{"formula": "HfSTe", "sg": "P3m1, no. 156", "xc": "SevenNet-0 (machine-learned potential)", "remark": "doubtful: it includes the strain energy of another functional's geometry", "heat of formation [eV atom⁻¹]": -1.19}
{"formula": "ordered Ga0.5Al0.5N", "sg": "Cm, no. 8", "case": "neutral gallium vacancy (site 1 of 3), 36-atom cell", "xc": "PBEsol", "cell spin magnetic moment [μ_B]": 3, "highest spin magnetic moment among all atomic sites [μ_B]": 0.436}
{"formula": "wurtzite cadmium telluride", "sg": "P63mc, no. 186", "case": "neutral tellurium antisite on the cadmium site, 36-atom cell", "xc": "HSE06@PBE", "computed widest DOS gap near the Fermi level E_F [eV]": 1.119, "computed energy separation between the highest filled and lowest empty states [eV]": 1.119, "experiment": "CdTe (wurtzite, P63mc): band gap = 1.53 eV (nanostructure, micro-photoluminescence)"}
{"formula": "ordered MoSTe0.5Se0.5", "sg": "P3m1, no. 156", "case": "neutral selenium vacancy (site 2 of 2), 36-atom cell", "xc": "rev-vdW-DF2", "remark": "doubtful", "cell spin magnetic moment [μ_B]": 0.103, "highest spin magnetic moment among all atomic sites [μ_B]": 0.028}